Calculated properties

HfTiO4 [I-4m2], +2% biaxial strain in the (001) plane / PBEsol (remark: without LO-TO splitting) / highest optical phonon frequency at Γ: 635 cm⁻¹
TaMoS<sub>3</sub>Se [P3m1], +1% axial strain in the [1-100] direction / rev-vdW-DF2 / unit cell dimension a: 3.298 Å / unit-cell parameter c: 12.43 Å / crystallographic density D<sub>x</sub>: 6.451 g/cc / avg. NN distance r<sub>NN</sub>: 2.465 Å / shortest Ta nearest-neighbour distance: 2.451 Å / longest Ta bond length in the first coordination shell: 2.593 Å
SrV<sub>2</sub>As<sub>2</sub>O<sub>10</sub> [Fdd2] / PBE+U / maximum local spin moment: 1.090 Bohr magnetons
MgY<sub>2</sub>Te<sub>4</sub> [P-6m2], +1% equibiaxial strain in (0001) / revPBE / CBM effective mass: 1.09 m0
NaBaF<sub>3</sub> [Pm-3m] / PBEsol / formation energy: -3.3 eV atom⁻¹
Be<sub>12</sub>Ni [I4/mmm] / PW91 (remark: doubtful) / lowest Γ-point phonon frequency excluding acoustic modes (imaginary reported as negative): 244.7 cm⁻¹
α-PbO [P4/nmm], -0.5% biaxial strain in the (001) plane / HSE06@PBE / calculated lowest direct band-gap energy E<sub>dir</sub>: 3.273 eV [observed: unstrained PbO (P4/nmm): smallest direct gap 2.84 eV (300 K, optical absorption)]
IrNi<sub>3</sub>Ge<sub>2</sub>Si<sub>2</sub> [Pm], +2% equibiaxial strain in (001) / PBEsol / volume per atom: 13 Å³/atom
orthorhombic rubidium vanadium chromium oxide (RbVCrO₆) [#74] / LDA / directionally averaged hole effective mass (harmonic mean): 0.863 m0
MoSSe [Cm], +1.5% biaxial strain in the (100) plane / vdW-DF2 / calculated lowest direct band-gap energy E<sub>dir</sub>: 1.050 eV
WMoS<sub>4</sub> [Pm] / LDA / directionally averaged hole effective mass (harmonic mean): 0.678 m0
Pb<sub>4</sub>S<sub>2</sub>SeTe [Cmmm] / LDA (remark: doubtful: it includes the strain energy of another functional's geometry) / formation energy: -0.5 eV atom⁻¹
BaGd [Pm-3m], -2% equibiaxial strain in (001) / SevenNet-0 (machine-learned potential) / volume per atom: 47 Å³/atom
Al<sub>4</sub>Sb<sub>3</sub>As [P3m1] / PBE / compression modulus: 52 GPa
EuHgO<sub>2</sub> [P6<sub>3</sub>22] / PBE+U / volume per atom: 19 Å³/atom
CdHfMoO<sub>6</sub> [P312] / PBE0@PBE / calculated bandgap: 4.6 eV
InGa<sub>2</sub>Al<sub>3</sub>Sb<sub>6</sub> [Pm] / LDA / directionally averaged hole effective mass (harmonic mean): 0.082 m0
Li2TaVO6 [C2/m] / r²SCAN0 / calculated bandgap: 4.1 eV
MoReS<sub>4</sub> [P-6m2] / PW91 (remark: doubtful: the average over energy may be far from the value at the Fermi level itself, and can even change the other way) / DOS within ~0.2 eV of E<sub>F</sub>: 0.621 states/eV per atom
YSc<sub>3</sub>AlN<sub>5</sub> [Cm], +1% equibiaxial strain in (010) / PBE / calculated lowest direct band-gap energy E<sub>dir</sub>: 0.913 eV
FePtSb [P-62m], at 6 GPa / PBE / net spin moment: 0.8 μB per atom
Mo<sub>3</sub>S<sub>5</sub>Se, sheet / HSE06 (remark: doubtful) / ionisation energy: 6.1 eV
ReMoO6 [P4212] / MACE-MPA-0 (machine-learned potential) / volume per atom: 14 Å³/atom
HfZr<sub>3</sub>O<sub>8</sub> [Amm2], -1% equibiaxial strain in (001) / PBE / directionally averaged hole effective mass (harmonic mean): 1.264 m0 / E<sub>strain</sub>: 4.196 meV atom⁻¹ / mean in-plane stress (negative in compression): -5.541 GPa